Computed values

Q: What does revPBE+D3 give for monoclinic Li2In2GeSe6 in No. 9?
A: The calculated band gap is 1.27 eV.
As measured, Li2In2GeSe6 (Cc) has a band gap of 2.3 eV.

Q: What does LAK give for BaPd(IO3)4 in P1?
A: The volume is 17.5 Å³/atom.
As measured, it has a volume of 16.60 Å³/atom (293 K, diffraction).

Task: estimate the LAK result for TbN in Fm-3m.
Answer: bulk modulus 164 GPa
In the lab, it shows a bulk modulus of 176 GPa (high-pressure X-ray powder diffraction to 43 GPa).

Q: What does r²SCAN give for corundum-type rhodium(III) oxide?
A: The energy of formation is -0.89 eV/atom.
Experimentally, Rh2O3 (phase not stated) has a formation enthalpy of -91.5 kcal/mol (298 K).